{"formula": "VTa₂NbO₈", "sg": "No. 44", "xc": "PET-OMat-S (machine-learned potential)", "cell volume per atom [Å3/atom]": 12.0}
{"formula": "GePb3", "sg": "P-4m2", "xc": "DFT (PBE)", "remark": "doubtful", "⟨v_F⟩ [10⁵ m/s]": 5.463}
{"formula": "Eu₃La₃Al₂₂", "sg": "No. 8", "xc": "PBE+U", "net spin moment [μ_B/atom]": 0.75}
{"formula": "Rb₂N₂O₃Se₂S", "sg": "No. 6", "case": "-0.8% biaxial strain parallel to (001)", "xc": "HSE06@PBE", "theoretical E_g [eV]": 1.98}
{"formula": "Cs₃As₅O₉", "sg": "No. 157", "xc": "DFT (PBEsol)", "theoretical direct band gap [eV]": 3.138}
{"formula": "Cu₂SnAg", "sg": "No. 187", "xc": "DFT (PBE)", "density [g/cm3]": 7.963, "average nearest-neighbour interatomic distance [Å]": 2.571, "unit-cell parameter a [Å]": 4.168, "c-axis length [Å]": 4.902, "mean Ag-site bond distance (CN = 6) [Å]": 2.698}
{"formula": "K₂CoGaF₇", "sg": "No. 74", "xc": "PBE+U", "net spin moment [μ_B/atom]": 0.27}
{"formula": "Nb₂SiC", "sg": "No. 123", "case": "+2% biaxial strain parallel to (001)", "xc": "DFT (PBEsol)", "cell volume per atom [Å3/atom]": 14.3}
{"formula": "MgZnGe₂O₆", "sg": "No. 146", "xc": "SevenNet-l3i5 (machine-learned potential)", "modulus of rigidity (Hill average) [GPa]": 70.54, "Hill Young's modulus E_H [GPa]": 184.6, "elastic constant C11 [GPa]": 316.4, "elastic constant C12 [GPa]": 133.6, "elastic constant C13 [GPa]": 78.55, "elastic constant C33 [GPa]": 254.5}
{"formula": "Mg₄ZrN₄", "sg": "No. 215", "xc": "TPSS", "electron effective mass m* [m0]": 0.37}
{"formula": "CdBrI", "sg": "No. 115", "xc": "PBE+D3(BJ)", "remark": "doubtful", "cell volume per atom [Å3/atom]": 36.7}
{"formula": "Li₃Mn₃AgO₆", "sg": "No. 1", "xc": "PBE+U", "formation enthalpy [eV per atom]": -1.83}
{"formula": "zirconium dioxide (ZrO₂)", "sg": "No. 60", "case": "lattice fixed to that of TiO₂", "xc": "DFT (PBE)", "remark": "without LO-TO splitting", "highest optical phonon frequency at Γ [1/cm]": 827, "measured": "unstrained ZrO2 (monoclinic, P21/c): highest zone-centre phonon = 757 cm⁻¹ (highest Raman-active mode, Raman spectroscopy)"}
{"formula": "NbV₂Si₆", "sg": "No. 21", "case": "at 2 GPa", "xc": "DFT (PBEsol)", "cell volume per atom [Å3/atom]": 13.1}
{"formula": "rhombohedral GaLaO₃", "xc": "DFT (r2SCAN)", "remark": "without LO-TO splitting", "highest optical phonon frequency at Γ [1/cm]": 719}
{"formula": "spinel MnRh₂O₄", "xc": "LDA+U", "net spin moment [μ_B/atom]": 0.00}
{"formula": "mercury(II) oxide (HgO)", "sg": "No. 154", "case": "-0.75% biaxial strain parallel to (0001)", "xc": "DFT (LDA)", "energy difference ΔE with respect to the unstrained lattice [meV/atom]": 0.336, "average in-plane stress (σ_xx + σ_yy)/2 (tensile > 0) [GPa]": -0.471}
{"formula": "TaWCN", "sg": "No. 25", "xc": "DFT (PBEsol)", "electronic density of states near the Fermi level (within about 0.2 eV) [states/eV per atom]": 0.094}
{"formula": "InGaN₂", "sg": "No. 156", "case": "+1.5% (0001) biaxial strain, out-of-plane dimension fixed", "xc": "DFT (LDA)", "lowest zone-centre optic mode frequency (negative when imaginary) [1/cm]": 110.3}
{"formula": "Al₃As₂Sb", "sg": "No. 156", "xc": "PET-OMat-S (machine-learned potential)", "remark": "without LO-TO splitting", "highest optical phonon frequency at Γ [1/cm]": 356}
{"formula": "Ba2SrWO6", "sg": "R-3", "xc": "DFT (r2SCAN)", "formation enthalpy [eV per atom]": -3.02}
{"formula": "Na₄AgCoO₄", "sg": "No. 31", "xc": "PBE+U", "cell volume per atom [Å3/atom]": 14.9}
{"formula": "LiNbO3", "sg": "P4mm", "case": "+3.38% shear strain between [001] and [110]", "xc": "GW (G0W0@PBE)", "theoretical direct band gap [eV]": 4.217, "measured": "unstrained LiNbO3 (R3c): smallest direct gap = 3.9 eV (single crystal, 298 K, direct transition)"}
{"formula": "TiAsCl", "sg": "P3m1", "case": "+2% biaxial strain in the (0001) plane", "xc": "PBE+D3(BJ)", "lowest zone-centre optic mode frequency (negative when imaginary) [1/cm]": 136.5}
{"formula": "InBr", "case": "sheet", "xc": "DFT (PBE)", "unit-cell parameter a [Å]": 4.674, "average nearest-neighbour interatomic distance [Å]": 3.026, "height difference Δz between the highest and lowest atoms [Å]": 3.407}
{"formula": "titanium nitride (TiN)", "case": "uniaxially strained by -1% along [110]", "xc": "DFT (PBE)", "electronic density of states near the Fermi level (within about 0.2 eV) [states/eV per atom]": 0.426, "⟨v_F⟩ [10⁵ m/s]": 6.975, "energy difference ΔE with respect to the unstrained lattice [meV/atom]": 1.393, "uniaxial stress σ (positive in tension) [GPa]": -4.481}
{"formula": "HfSeTe", "case": "atomically thin sheet, biaxial strain ε_∥ = -1%", "xc": "DFT (PBEsol)", "E_vac − E_F [eV]": 4.82}
{"formula": "Cu₄S₃Se", "sg": "No. 156", "case": "at 3 GPa", "xc": "DFT (PBEsol)", "cell volume per atom [Å3/atom]": 17.0}
{"formula": "NaLiCu₂Se₂", "sg": "No. 99", "case": "uniaxially strained by -3% along [001]", "xc": "DFT (PBEsol)", "lowest zone-centre optic mode frequency (negative when imaginary) [1/cm]": 59.57}
{"formula": "indium nitride (InN)", "case": "uniaxially strained by +3% along [0001], zero transverse strain", "xc": "DFT (PBEsol)", "theoretical E_g [eV]": 0.00, "measured": "unstrained InN (P63mc): band gap = 0.7 eV (300 K, direct)"}
{"formula": "Mn₂Fe₃Pd₇", "sg": "No. 69", "xc": "DFT (PBEsol)", "remark": "not the ground state", "density [g/cm3]": 10.26, "average nearest-neighbour interatomic distance [Å]": 2.651, "unit-cell parameter a [Å]": 5.440, "unit cell dimension b [Å]": 7.378, "c-axis length [Å]": 16.48, "mean Pd-site bond distance (CN = 12) [Å]": 2.693}
{"formula": "C54 titanium disilicide", "case": "+3% biaxial strain parallel to (010)", "xc": "DFT (PBE)", "cell volume per atom [Å3/atom]": 15.0, "measured": "unstrained TiSi2 (Fddd): volume = 14.14 Å³/atom (diffraction)"}